We ran r2SCAN+U on A-site-ordered perovskite CaCu$_{3}$Fe$_{4}$O$_{12}$ (space group Im$\bar{3}$) and found that its incompressibility is 200 GPa.
When Mn$_{23}$B$_{6}$ (space group Fm$\bar{3}$m) is calculated with r²SCAN, the incompressibility is 104 GPa.
When PbY$_{2}$ZrO$_{6}$ (space group R3) is calculated with r²SCAN, the incompressibility is 143 GPa.
When Hf$_{3}$Fe$_{3}$Ga$_{2}$Ge (space group P$\bar{6}$2m) is calculated with r²SCAN, the incompressibility is 134 GPa.
We ran r2SCAN+rVV10 on LaAsTe (space group Pnma) and found that its incompressibility is 64 GPa.
When Zn2RhCo (space group #139) is calculated with r²SCAN, the incompressibility is 164 GPa.
When zinc(II) oxide (space group P6$_{3}$/mmc) is calculated with r²SCAN, the incompressibility is 188 GPa. Experimentally, ZnO (wurtzite, P63mc) has a bulk modulus of 142.6 GPa (x-ray diffraction under pressure).
When MgBe$_{8}$C$_{3}$N$_{2}$ (space group P$\bar{3}$m1) is calculated with r²SCAN, the incompressibility is 200 GPa.
When ZrTiVMn$_{3}$ (space group P6$_{3}$mc) is calculated with r²SCAN, the incompressibility is 69 GPa.
When Lu$_{2}$HSe (space group P4/nmm) is calculated with r²SCAN, the incompressibility is 75 GPa.
We ran r2SCAN+U on brownmillerite Ca$_{2}$MnFeO$_{5}$ and found that its incompressibility is 134 GPa.
We ran r²SCAN on CaCu3Ge4O12 (space group Im-3) and found that its incompressibility is 235 GPa.
When MgSn2As2 (space group I41/amd) is calculated with r2SCAN+rVV10, the incompressibility is 51 GPa.
When alpha-B2O3 (space group P3121) is calculated with r²SCAN, the incompressibility is 51 GPa. In the lab, B2O3 (amorphous) shows a bulk modulus of 13 GPa (adiabatic).
We ran r2SCAN+rVV10 on Ca$_{2}$Bi$_{2}$(PO$_{4}$)$_{3}$Cl (space group P1) and found that its incompressibility is 51 GPa.
When Hf3V8Mn (space group P-4m2) is calculated with GGA-PBEsol, the incompressibility is 154 GPa.